First-principles data

| formula | symmetry | system | functional | result | measured |
|---|---|---|---|---|---|
| GeSe·2H2O | Cmc21 | - | r2SCAN+D4 | volume 11.6 Å3/atom | - |
| Ca$_{2}$CoO$_{4}$ | P2$_{1}$/c | - | r2SCAN+U | volume 11.9 Å3/atom | - |
| Rb3CrS4 | Ccc2 | - | DFT (r2SCAN) | volume 31.3 Å3/atom | - |
| cubic perovskite cesium europium chloride | - | - | DFT (r2SCAN) | volume 35.7 Å3/atom | - |
| MnAlF$_{5}$ | Cmcm | - | r2SCAN+U | calculated direct band gap 4.90 eV | - |
| K$_{2}$PtS$_{2}$ | Immm | - | HSEsol | volume 23.5 Å3/atom | volume 23.82 Å³/atom (diffraction) |
| ZnGaSbTe | P3m1 | - | r2SCAN+rVV10 | net magnetic moment μ 0.00 μ_B/atom | - |
| Ta$_{3}$W$_{2}$GeC$_{4}$ | P$\bar{6}$m2 | spin polarization neglected | DFT (r2SCAN) | volume 11.9 Å3/atom | - |